Simulation summary

We ran HSE06 on NiAs-type manganese(II) selenide and found that its net magnetic moment is 0.00 μB per atom. When Fe3NS2 (P1) is calculated with r2SCAN, the largest atomic moment is 3.05 μB, the magnetisation is 0.00 T and the lead of parallel spins over the best other order is -403 meV per magnetic atom. When Au<sub>3</sub>IrOF<sub>4</sub> (P-1, triclinic) is calculated with r2SCAN, the volume is 17.5 Å³ per atom. We ran r²SCAN+rVV10 on Cu<sub>2</sub>SnO<sub>5</sub> (P6<sub>3</sub>/mmc, hexagonal) and found that its largest atomic moment is 0.84 μB, its magnetisation is 0.00 T and its lead of parallel spins over the best other order is -62 meV per magnetic atom. When C14 Laves phase NbFe2 (P63/mmc) is calculated with r2SCAN, the bulk modulus is 174 GPa. When LaZnO<sub>2</sub> (P4mm, tetragonal) is calculated with r2SCAN, the density is 6.62 g/cm³, the energy above competing phases is 87 meV/atom, the cohesive energy is 5.39 eV/atom and the states at Fermi level is 0.05 per eV per atom. When V<sub>6</sub>InSn (Amm2, orthorhombic) is calculated with r2SCAN, the density is 7.14 g/cm³, the energy above competing phases is 9 meV/atom, the cohesive energy is 4.29 eV/atom and the states at Fermi level is 0.76 per eV per atom. When NaCdAs (P6<sub>3</sub>mc, hexagonal) is calculated with r2SCAN, the volume is 22.1 Å³ per atom. Experimentally, NaCdAs (Pnma) has a volume of 22.71 Å³/atom (diffraction). When Bi2PoTeSe (P2/m) is calculated with r²SCAN+D4, the volume is 33.9 Å³ per atom. We ran r²SCAN+rVV10 on ScIrSbTe<sub>5</sub> (P4/nmm, tetragonal) and found that its volume is 27.6 Å³ per atom. We ran r²SCAN+U on SrTi3O4 (Immm) and found that its formation energy is -2.73 eV per atom. When WMn2 (P63/mmc) is calculated with r2SCAN, the shear modulus is 120 GPa and the Young's modulus is 288 GPa. When NiRhAl<sub>2</sub> (P4/mmm, tetragonal) is calculated with r2SCAN, the density is 7.15 g/cm³, the energy above competing phases is 24 meV/atom, the cohesive energy is 5.22 eV/atom and the states at Fermi level is 0.39 per eV per atom. We ran r2SCAN on BaHfAl (Cmcm, orthorhombic) and found that its density is 5.39 g/cm³, its energy above competing phases is 35 meV/atom, its cohesive energy is 4.28 eV/atom and its states at Fermi level is 0.52 per eV per atom. When calcium acetylide-III is calculated with r2SCAN, the density is 2.20 g/cm³, the energy above competing phases is 90 meV/atom and the cohesive energy is 5.91 eV/atom. In the lab, it shows a density of 2.17 g/cm³ (III, X-ray density). We ran r²SCAN+rVV10 on (AsF<sub>3</sub>)(BF<sub>3</sub>) (P2<sub>1</sub>, monoclinic) and found that its formation energy is -2.64 eV per atom.